At the HSE12s level, InAl₃AsPSb₂ (I2₁2₁2₁, #24) shows a calculated minimum direct band gap of 1.643 eV.
At the WC level, BaSr₂FeO₅ (Immm, #71) (↑↓↑↓ spin stacking of (110) planes) shows a density of states N(E) averaged over approximately E_F ± 0.4 eV of 0.468 states/eV per atom, a spin polarisation of the electronic states near the Fermi level of -3.17 % and a highest spin magnetic moment among all atomic sites of 2.496 μ_B.
At the SOGGA11-X level, C₁₂H₁₀P₂Te₂ (P1, #1) (under an applied pressure of 4 GPa) shows a calculated band-gap energy of 2.57 eV.
According to BLYP, HfCuSi₂ (P4/nmm, #129) has a calculated band-gap energy of 0.00 eV.
According to r²SCAN, ZnSnO₃ (zinc tin trioxide) (R32, #155) has an elastic stiffness coefficient c13 of 114.6 GPa, an elastic stiffness coefficient c33 of 268.9 GPa, an elastic stiffness coefficient c44 of 57.86 GPa, a ν (Hill average) of 0.347, a longitudinal sound velocity v_l (polycrystalline) of 6.204 km/s and a polycrystalline shear wave velocity of 3.002 km/s.
At the PET-OMat-S (machine-learned potential) level, NiAg3 (P4/nmm) shows a B_0 of 100 GPa.
At the PBEsol level, B₆As (boron subarsenide) (R3̄m, #166) (under +2.25% shear between [0001] and [112̄0]) (remark: without LO-TO splitting) shows a highest-frequency Γ mode without LO–TO splitting of 1036 cm-1.
According to PBEsol, KReF6 (Fm-3m) has a spin polarisation of the electronic states near the Fermi level of 100 % and a highest spin magnetic moment among all atomic sites of 1.523 μ_B.
According to PBEsol, Nb₅Zn (P4/mmm, #123) (keeping the Zr₅Zn lattice) (remark: doubtful: a control may not isolate what it is meant to, or may not be quite as described) has a density of states N(E) averaged over approximately E_F ± 0.2 eV of 1.465 states/eV per atom.
At the r²SCAN level, CaSnS₂ (P4/nmm, #129) (P21/m starting geometry) shows a calculated minimum direct band gap of 0.730 eV.
According to OFR2, LiZn₂GaO₄ (I4̄2m, #121) has a m_e* of 0.27 mₑ.
According to HSE06, CoNi₂Pd₃ (R32, #155) has a calculated band-gap energy of 0.00 eV.
As measured, unstrained FeB (Pnma) has a band gap of 0 eV (a metal, no gap). At the PBEsol+DMFT level, FeB (iron monoboride) (P6̄m2, #187) (uniaxially strained by -0.75% along [11̄00]) shows a calculated band-gap energy of 0.00 eV.
At the r²SCAN level, Ca2ZrTiN4 (P4mm) shows a volume per atom of 14.7 Å³/atom.
According to SevenNet-0 (machine-learned potential), Pb₂FeTaO₆ (lead ferrotantalate) (P4/mmm, #123) (remark: not the ground state) has a frequency of the lowest Γ-point optical mode (negative values denote imaginary frequencies) of -103.4 cm-1.
At the PBEsol+DMFT level, VMn2Ge (P4/mmm) (+2.4% biaxial strain in the (100) plane, other dimensions held) shows a largest long-lived d-shell local moment in the paramagnetic state of 0.660 μ_B, a largest instantaneous d-electron local moment of 2.045 μ_B and a quasiparticle mass enhancement of 1.809.
At the HSE06 level, PrSCl (P4/nmm, #129) (under +3.6% shear between [110] and [001]) shows a net spin moment of 0.67 μ_B/atom.
Measurements on Al2O3 (R-3c) find a volume of 8.47 Å³/atom (diffraction). According to HSE06, Al₂O₃ (aluminum(III) oxide) (P6₃/mmc, #194) has a volume per atom of 9.0 Å³/atom.
According to PBEsol, Cd₄MgBeSe₄Te₂ (Pmm2, #25) (under an applied pressure of 3 GPa) has a shear modulus (VRH average) of 14.81 GPa, an E_VRH of 41.19 GPa, a ν (Hill average) of 0.391, a longitudinal sound velocity v_l (polycrystalline) of 3.857 km/s and a polycrystalline shear wave velocity of 1.632 km/s.
At the PBEsol level, BaV₃O₈ (C2/m, #12) shows a formation energy from the elements of -2.63 eV per atom.
According to r²SCAN, Mo₂As₃ (C2/m, #12) has a shortest center-to-vertex distance in the Mo coordination polyhedron of 2.511 angstrom and a maximum distance from Mo to its first-shell neighbors of 3.279 angstrom.
According to GW (G₀W₀@r²SCAN), Mo₂SSeTe₂ (P3m1, #156) has a calculated minimum direct band gap of 0.545 eV.
According to LDA+SOC, La₂CrIr₃P₄ (P4̄m2, #115) has a density of states N(E) averaged over approximately E_F ± 0.2 eV of 0.438 states/eV per atom, a highest spin magnetic moment among all atomic sites of 2.232 μ_B and a largest orbital moment magnitude on any atom of 0.047 μ_B.
According to PBEsol+DMFT, LaCo3CuC (P6/mmm) has a largest long-lived d-shell local moment in the paramagnetic state of 0.225 μ_B, a largest instantaneous d-electron local moment of 1.442 μ_B and a quasiparticle mass enhancement of 1.459.